Computed values

AlB3N4 (P-43m) (at 8 GPa) was studied in PET-OMat-S (machine-learned potential), where its volume per atom equals 6.9 A^3/atom.

In the lab, unstrained TiC (Fm-3m) shows a volume of 10.13 Å³/atom (diffraction). Within HSE, rock-salt titanium carbide (+1% uniaxial strain along [110]) is found to have a volume per atom of 10.0 A^3/atom.

CaZnSi (C2/m) was studied in r²SCAN, where its volume per atom equals 19.6 A^3/atom.

Within HSE, Ba4Zr3PbO12 (Im-3m) is found to have a volume per atom of 14.9 A^3/atom.